Computed values

DFT-HSE06 gives Li2CeSbSe4 (space group I-4m2) a theoretical E_g^dir of 0.18 eV. DFT-HSE06 gives rhombohedral Na₃NiCr₃S₈ (space group R3̄m, #166) a theoretical E_g^dir of 0.92 eV. r²SCAN+U predicts that triclinic LiMn₂TiO₆ (space group P1, #1) has a theoretical E_g^dir of 0.67 eV. r²SCAN+rVV10 predicts that rhombohedral Tl₂Ti(BO₃)₂ (space group R3̄m, #166) has a theoretical E_g^dir of 2.59 eV and a theoretical E_g^SOC of 2.60 eV. DFT-HSE06 gives monoclinic NaTl₂In₃Cl₆ (space group C2/m, #12) a theoretical E_g^dir of 2.33 eV, a theoretical E_g^SOC of 1.98 eV and a theoretical direct band gap with SOC of 2.24 eV. DFT-HSE06 gives CsRb2CeF6 (space group P21/c) a theoretical E_g^dir of 3.58 eV. DFT-HSE06 predicts that rhombohedral K₃TlCe₃S₈ (space group R3̄m, #166) has a theoretical E_g^dir of 0.77 eV. Experimentally, TmVO4 (I41/amd) has a band gap of 3.7 eV (optical measurement). DFT-HSE06 predicts that tetragonal TmVO₄ (space group I4₁/a, #88) (remark: 4f levels left out) has a theoretical E_g^dir of 4.23 eV. DFT-HSE06 gives KAgBiCl6 (space group C2) a theoretical E_g^dir of 1.53 eV and a theoretical E_g^SOC of 1.48 eV. r²SCAN+U gives triclinic Li₃Mn₃Ti₂O₁₀ (space group P1̄, #2) a theoretical E_g^dir of 1.58 eV. DFT-HSE06 predicts that monoclinic Ca₂SiO₄ (space group C2/c, #15) has a theoretical E_g^dir of 6.34 eV and a theoretical E_g^SOC of 6.34 eV. DFT-HSE06 gives Li5AsS4Br2 (space group Amm2) a theoretical E_g^dir of 3.31 eV and a theoretical E_g^SOC of 3.22 eV. GW (G0W0 from r²SCAN) gives monoclinic Co(OH)₂ (space group C2/m, #12) a theoretical E_g^dir of 3.89 eV, a theoretical E_g^SOC of 3.89 eV, a quasiparticle weight at the valence band maximum of 0.68 and a QP renormalization factor Z_CBM of 0.83. DFT-HSE06 predicts that PtSiS (space group Pca21) has a theoretical E_g^dir of 2.29 eV, a theoretical E_g^SOC of 1.80 eV and a theoretical direct band gap with SOC of 2.23 eV. DFT-r2SCAN predicts that orthorhombic Ba₂Pb (space group Pnma, #62) has a theoretical E_g^dir of 0.26 eV and a theoretical E_g^SOC of 0.16 eV. DFT-HSE06 gives rhombohedral SrCaAsBr (space group R3m, #160) a theoretical E_g^dir of 2.18 eV and a theoretical E_g^SOC of 2.02 eV. DFT-HSE06 predicts that orthorhombic Y₂MnGe₄O₁₂ (space group Cmme, #67) has a theoretical E_g^dir of 3.40 eV. r²SCAN+rVV10 predicts that monoclinic C₁₆H₈F₄N₂S₂ (space group P2₁/c, #14) has a theoretical E_g^dir of 3.20 eV. DFT-HSE06 gives NaTl2NpCl8 (space group P2/m) a theoretical E_g^dir of 0.31 eV. DFT-HSE06 predicts that triclinic C₆H₆BrCdNO₃ (space group P1̄, #2) has a theoretical E_g^dir of 4.74 eV and a theoretical E_g^SOC of 4.72 eV. GW (G0W0 from r²SCAN) predicts that rhombohedral Ba₃(AsO₄)₂ (space group R3̄m, #166) has a theoretical E_g^dir of 7.53 eV, a quasiparticle weight at the valence band maximum of 0.78, a QP renormalization factor Z_CBM of 0.84, a theoretical E_g^SOC of 7.32 eV and a theoretical direct band gap with SOC of 7.53 eV. DFT-HSE06 gives Rb2Zn3F8 (space group C2/m) a theoretical E_g^dir of 6.76 eV and a theoretical E_g^SOC of 6.54 eV. DFT-HSE06 gives cubic Cs₂RbPuF₆ (space group Fm3̄m, #225) a theoretical E_g^dir of 3.21 eV. DFT-HSE06 gives monoclinic MgSO₃ (space group P2₁/c, #14) a theoretical E_g^dir of 6.44 eV and a theoretical E_g^SOC of 6.44 eV. DFT-HSE06 predicts that KNaCuP2O7 (space group P21/c) has a theoretical E_g^dir of 4.36 eV. DFT-HSE06 gives rhombohedral Mn₂(SO₄)₃ (space group R3̄, #148) a theoretical E_g^dir of 1.69 eV. DFT-HSE06 gives triclinic Na₄(O₂)F₆ (space group P1̄, #2) a theoretical E_g^dir of 1.51 eV and a theoretical E_g^SOC of 1.43 eV. DFT-HSE06 gives CeHO (space group P4/nmm) a theoretical E_g^dir of 2.18 eV. DFT-HSE06 gives orthorhombic Sr₄N₂Te (space group Cmcm, #63) a theoretical E_g^dir of 1.36 eV, a theoretical E_g^SOC of 1.04 eV and a theoretical direct band gap with SOC of 1.35 eV. DFT-HSE06 predicts that RbMnI2Br (space group I4cm) has a theoretical E_g^dir of 3.75 eV and a theoretical E_g^SOC of 3.44 eV. DFT-HSE06 gives LiVRuSi (space group F-43m) a theoretical E_g^dir of 1.47 eV and a theoretical E_g^SOC of 0.98 eV. DFT-r2SCAN predicts that trigonal LiMgIrCl₆ (space group P3̄1c, #163) has a theoretical E_g^dir of 2.48 eV and a theoretical E_g^SOC of 2.38 eV.